Calculated properties

r2SCANh predicts that Ca₄Al₂Ge₂AsP in Pm (using the Sr₄Al₂Ge₂AsP cell parameters) has a calculated smallest direct gap of 1.286 eV and a median energy of the optical transitions of 3.143 eV.
HSE06 hybrid DFT gives CdGe₂O₂Cl₂ in C2/m (using the CdSn₂O₂Cl₂ cell parameters) a calculated smallest direct gap of 3.471 eV.
HSE06 hybrid DFT predicts that Y₆WO₁₂ in R-3 (under 12 GPa pressure) has a calculated smallest direct gap of 4.460 eV and a median energy of the optical transitions of 10.76 eV.
HSE12 gives Pb₃ZnTe₄ in R-3m (using the Pb₃CdTe₄ cell parameters) a calculated smallest direct gap of 1.148 eV.
HSEsol predicts that LaScO₂Se in Cmcm has a calculated smallest direct gap of 3.152 eV.
evGW0@r2SCAN gives In₄SiS₄ in Cc a calculated smallest direct gap of 0.992 eV.
HSE06+D3(BJ) predicts that PbH₃BrClF in Pnma (under 2 GPa pressure) has a calculated smallest direct gap of 4.012 eV and a hole mass (harmonic mean over directions) of 1.097 m_e.
HSE06 hybrid DFT gives Li₂BaSiO₄ (barium lithium orthosilicate) in I-42m ((100) plane strained biaxially by -2%) a calculated smallest direct gap of 6.565 eV and a median energy of the optical transitions of 12.82 eV.
HSE06 hybrid DFT predicts that Pb₃O₄ (trilead tetraoxide) in Pbam (uniaxial strain ε = +1% along [100]) has a calculated smallest direct gap of 2.637 eV and a hole mass (harmonic mean over directions) of 0.729 m_e.
PBE0 gives Sn₃SiS₄Se₄ in P2/m a calculated smallest direct gap of 2.424 eV.
HSE06 hybrid DFT gives SrCl₂ (strontium dichloride) in P6₃/mmc a calculated smallest direct gap of 5.055 eV. In experiments on SrCl2 (Fm-3m), the band gap is 7.5 eV (Cl K and L2).
HSE06 hybrid DFT predicts that Mg₃S₂Se in P6₃mc has a calculated smallest direct gap of 3.932 eV.
HSE06 hybrid DFT predicts that H2CdF4 in C2/m (at 2.5 GPa) has a calculated smallest direct gap of 6.992 eV and a hole mass (harmonic mean over directions) of 2.733 m_e.
HSE06+D3 predicts that LiH₃O₂ in C2/m (biaxially strained by +1.5% in the (001) plane, cell otherwise fixed) has a calculated smallest direct gap of 6.922 eV, an energy relative to the unstrained cell of 0.533 meV/atom and a mean in-plane stress, positive in tension of 1.506 GPa.
TM gives Mg₂Cd₃Se₃Te₂ in R3m ((10-10) plane strained biaxially by -3%) a calculated smallest direct gap of 0.518 eV.
AM05 predicts that Cd₅ZnS₃Se₃ in P3m1 ((10-10) plane strained biaxially by -1.5%) has a calculated smallest direct gap of 0.844 eV.
r2SCANh predicts that SC16 gallium monoarsenide has a calculated smallest direct gap of 0.203 eV. Experimentally, GaAs (sphalerite, F-43m) has a band gap of 1.43 eV (at Γ).
TASK gives Ga₄BNP₄ in R3m a calculated smallest direct gap of 0.545 eV.
HSE06+D3 predicts that GeS₂ (germanium disulphide) in P4₂/nmc (uniaxial strain ε = +2% along [001]) has a calculated smallest direct gap of 2.667 eV.
rSCAN predicts that InPS₃Se in P1 has a calculated smallest direct gap of 2.647 eV.
r2SCAN+D3(BJ) predicts that MgCl₂ (anhydrous magnesium chloride) in Fm-3m has a calculated smallest direct gap of 4.414 eV. Experimentally, MgCl2 (R-3m) has a band gap of 9.2 eV.
HSE06+D3(BJ) gives C₁₇H₁₀N₅O₈Se₄ in P-1 (using the C₁₇H₁₀N₅O₈S₄ cell parameters) (remark: doubtful: the cell isn't fully relaxed) a calculated smallest direct gap of 1.318 eV and a hole mass (harmonic mean over directions) of 2.353 m_e.
DFT (PBEsol) gives BaZnO₂ (barium zinc oxide) in P3₁21 ((10-10) plane strained biaxially by -0.8%) a calculated smallest direct gap of 2.451 eV.
DFT-LDA gives C10H10O2S2 in C2/c (-1.5% biaxial strain in the (010) plane) a calculated smallest direct gap of 3.680 eV.